Simulation summary

rev-vdW-DF2 predicts that MoSe8Sn2W [Imm2] (+2.4% uniaxial strain along [001]) has a density of states within about 0.4 eV of the Fermi level of 0.305 states/eV per atom, an energy relative to the unstrained cell of 3.673 meV/atom and a uniaxial stress, positive in tension of 2.225 GPa.
DFT-PBE gives AlMg6Sn [P-6m2] (+1.5% biaxial strain in the (11-20) plane) a volume of 22.3 Å³/atom.
PET-OMAD-S (machine-learned potential) predicts that Co9S8 [Fm-3m] (-1% biaxial strain in the (001) plane) has an energy relative to the unstrained cell of 2.239 meV/atom and a mean in-plane stress, positive in tension of -2.865 GPa.
DFT-PBEsol gives CsCuO2 [Cmcm] (+1.5% biaxial strain in the (001) plane, other dimensions held) (remark: doubtful) a hole mass (harmonic mean over directions) of 2.262 m_e.
DFT-PBE gives AuCuNi4Sn2 [R-3m] (-0.75% uniaxial strain along [11-20]) a calculated band gap of 0.00 eV.
r²SCAN+D3(BJ)-ATM predicts that AlN5Sc4 [C2/m] (remark: without LO-TO splitting) has a top optical phonon of 677 cm-1.
DFT (LDA) predicts that Si2TiZr [Cmmm] has an energy of formation of -0.60 eV/atom.
PBE+D3(BJ) gives B2Ba2HgO6 [R-3m] a calculated band gap of 1.47 eV.
DFT-PBEsol gives theta-NTa (+1% biaxial strain in the (0001) plane, other dimensions held) a mean distance to the nearest neighbour of 2.229 Å, a shortest distance from N to its first shell of neighbours of 2.229 Å and a longest distance from N to its first shell of neighbours of 2.229 Å.
DFT-PBEsol predicts that Ba2ClCuO2 [R-3m] (-2% biaxial strain in the (0001) plane) has an energy relative to the unstrained cell of 5.332 meV/atom and a mean in-plane stress, positive in tension of -1.676 GPa.
DFT-PBEsol gives C3NbTa2 [P-6m2] (-3% uniaxial strain along [0001]) a density of states within about 0.4 eV of the Fermi level of 0.394 states/eV per atom.
DFT-PBEsol gives an isolated sheet of Br5Cr2I (+1% biaxial strain in its plane) a net moment of 0.75 μB/atom.
Experiment gives unstrained SrTaNO2 (tetragonal perovskite, I4/mcm) a band gap of 2.1 eV (powder, diffuse reflectance). HSE06+D3(BJ) gives perovskite SrTaNO2 [I4/mcm] (+1.5% biaxial strain in the (100) plane) a calculated smallest direct gap of 2.078 eV.
DFT-PBEsol predicts that AgCuGaNi [F-43m] (remark: doubtful: it includes the strain energy of another functional's geometry) has an energy of formation of -0.05 eV/atom.
PBE+D3(BJ) gives CdCl2 [R-3m] (+0.75% uniaxial strain along [1-100]) an energy relative to the unstrained cell of 0.125 meV/atom and a uniaxial stress, positive in tension of 0.323 GPa.
rev-vdW-DF2 predicts that MoSTe [P3m1] (+1.5% biaxial strain in the (0001) plane) has a density of states within about 0.4 eV of the Fermi level of 0.128 states/eV per atom.
DFT-PBE gives Mg4SSe2Te [Pm] a hole mass (harmonic mean over directions) of 0.524 m_e.
When unstrained Si2W (I4/mmm) is measured, the volume is 13.48 Å³/atom (diffraction). PW91 predicts that β-Si2W (+1.6% biaxial strain in the (0001) plane) has a volume of 14.0 Å³/atom.
DFT-PBEsol predicts that thortveitite-type In2O7Si2 (-1.2% uniaxial strain along [100]) has a calculated band gap of 2.86 eV.
PW91 gives Ta3IrO8 [P2/m] (remark: doubtful: it includes the strain energy of another functional's geometry) an energy of formation of -2.24 eV/atom.
revPBE gives NbO8TaV2 [Pm] (+1% biaxial strain in the (001) plane) a density of states within about 0.4 eV of the Fermi level of 0.380 states/eV per atom, a spin polarisation near the Fermi level of 78.64 % and a largest spin moment on one atom of 1.810 μB.
PET-OMat-S (machine-learned potential) gives BePb2SrTi [P4/nmm] an elastic constant C44 of 26.36 GPa, a Poisson's ratio (Hill average) of 0.310, a longitudinal speed of sound in a polycrystal of 3.257 km/s, a transverse speed of sound in a polycrystal of 1.708 km/s and an elastic Debye temperature of 194.7 K.
SevenNet-0 (machine-learned potential) gives F4FeSn [Cmmm] a lowest optical phonon at the zone centre (negative if imaginary) of 35.70 cm⁻¹.
rev-vdW-DF2 gives Pb2BiTaO6 [Pmm2] (at 3 GPa) a lattice constant a of 3.941 Å, a lattice constant b of 7.915 Å, a lattice constant c of 5.172 Å, a density of 9.267 g/cm³, a mean distance to the nearest neighbour of 2.086 Å and a shortest distance from Bi to its first shell of neighbours of 2.208 Å.
HSE06@PBE predicts that HfO8Zr3 [P-4m2] has a calculated smallest direct gap of 6.162 eV.
RPBE predicts that Au2CuPd3Sn6 [P-3m1] has a density of states within about 0.4 eV of the Fermi level of 0.399 states/eV per atom.
DFT-PBE gives CaCdMg2S4 [Cm] a hole mass (harmonic mean over directions) of 1.595 m_e.
DFT-PBEsol gives Co6NbW [P-6m2] (+2.4% biaxial strain in the (0001) plane) a density of states within about 0.2 eV of the Fermi level of 0.993 states/eV per atom, an energy relative to the unstrained cell of 21.28 meV/atom and a mean in-plane stress, positive in tension of 12.25 GPa.
PBE+U gives Cd3Fe3O8V [C2/m] a largest spin moment on one atom of 3.740 μB.
WC predicts that FeNi2O3 [P-3m1] has a calculated band gap of 0.00 eV.
MACE-MPA-0+D3(BJ) (machine-learned potential) predicts that In6P3As2Sb [P3m1] (-1.5% biaxial strain in the (0001) plane, other dimensions held) has an energy relative to the unstrained cell of 5.798 meV/atom and a mean in-plane stress, positive in tension of -2.277 GPa.
MACE-MPA-0 (machine-learned potential) gives AlBa2O6Ta [P4/mmm] (+1% biaxial strain in the (001) plane) a volume of 13.5 Å³/atom.